Simulation summary

Compound, Space group, System, measured, Theory, Remark, Result
Zn₂PN₃, Cmc2₁, -, -, HSE06+BSE, -, refractive index at 589 nm including excitonic effects 2.350
titanium vanadium carbide TiVC₂, P3m1, at the lattice parameters of TiSiC₂, -, PBEsol, -, average nearest-neighbor distance 1.916 angstrom; average V-site bond length (4 nearest neighbors) 1.918 angstrom
Bi₂Ba₂O₂Te₂S, C2/m, -, -, HSE12s, -, bulk elastic modulus 38 GPa
hexagonal gallium monosulfide, -, [1-100]–[0001] shear strain: +1.2%, "unstrained GaS (β, P63/mmc): highest zone-centre phonon 357.6 cm⁻¹ (298 K, A1g mode, Raman)", PET-MAD-S 1.6+D3(BJ) (machine-learned potential), without LO-TO splitting, highest optical phonon frequency at Γ 365 1/cm
oP10-chromium tetraboride, -, -, -, HSE06, -, formation energy from the elements -0.1 eV per atom
Ta-Ti-W compound TaTiW₂, Fm-3m, -, -, optB88-vdW, -, "stiffness matrix element C44 60.20 GPa; VRH Poisson's ratio 0.378; isotropic aggregate VP 4.469 km s⁻¹; speed of sound (shear waves, polycrystal) 1.980 km s⁻¹; elastic Debye temperature θD 261.2 K"
boron nitride, F-43m, -1% equibiaxial strain in (111), "unstrained BN (zinc blende, F-43m): highest zone-centre phonon 1055 cm⁻¹ (UV Raman)", r2SCAN, without LO-TO splitting, highest optical phonon frequency at Γ 1076 1/cm
Nb-V-Mn compound Nb₂VMn₃, P4/mmm, -, -, r2SCAN, -, a-axis length 2.989 angstrom; unit-cell edge length c 8.980 angstrom; volumetric mass density 8.312 g/cm3; average nearest-neighbor distance 2.575 angstrom; average distance from V to its 8 nearest neighbors 2.534 angstrom
Rb₂HOCl, P2₁/m, -, -, LDA, -, calculated band-gap energy 3.3 eV
Pb2MgSe3, P-3m1, -, -, PET-OMAD-S (machine-learned potential), without LO-TO splitting, highest optical phonon frequency at Γ 226 1/cm
ZnTa2Se6, P42/mnm, -, -, PBEsol, -, formation energy from the elements -0.5 eV per atom
Pd2In3, P-3m1, -2.4% biaxial strain in the (0001) plane, -, optB86b-vdW, -, cell volume per atom 20 Å³/atom
InB₅P₄As₂, P3m1, -, -, GFN1-xTB (tight binding), -, lowest zone-centre optic mode frequency (negative when imaginary) 22.26 1/cm
indium tin oxide InSnO₃, P-31m, -, -, optPBE-vdW, -, cell volume per atom 18 Å³/atom
Rb2CaThO4, P2/m, -, -, HSE06, -, calculated band-gap energy 4.6 eV
LaGeAl, P6₃/mmc, -, -, rVV10, doubtful, DOS within ~0.2 eV of EF 0.315 states/eV per atom
Cu4SnPbTe6, Cm, -, -, r2SCAN, -, cell volume per atom 29 Å³/atom
strontium ruthenium gallium oxide Sr₂RuGaO₆, Fm-3m, -, -, HSE06, not the ground state, calculated band-gap energy 2.1 eV
Nb-W-Mo compound Nb₂W₄Mo₃, P-3m1, -, -, r2SCAN+SOC, -, cell volume per atom 16 Å³/atom
Zr-Ag-Ga compound ZrAgGa, I4mm, -, -, r2SCAN, -, volumetric mass density 8.212 g/cm3; average nearest-neighbor distance 2.797 angstrom; a-axis length 3.064 angstrom; unit-cell edge length c 11.58 angstrom; average Ga-site bond length (12 nearest neighbors) 2.897 angstrom
barium strontium oxide BaSrO₄, Cmmm, +1% biaxial (100) strain at constant perpendicular cell length, -, HSE06, -, calculated band-gap energy 4.2 eV
V-Co compound V₂Co, I4/mcm, -, -, TPSS, -, DOS within ~0.4 eV of EF 1.171 states/eV per atom
Au-Pt-Zn compound AuPt₂Zn, I-4m2, -3% biaxial (001) strain at constant perpendicular cell length, -, r2SCAN, without LO-TO splitting, highest optical phonon frequency at Γ 202 1/cm
sodium lithium scandium selenide NaLiSc₂Se₄, I-4, -, -, PBEsol, -, cell volume per atom 28 Å³/atom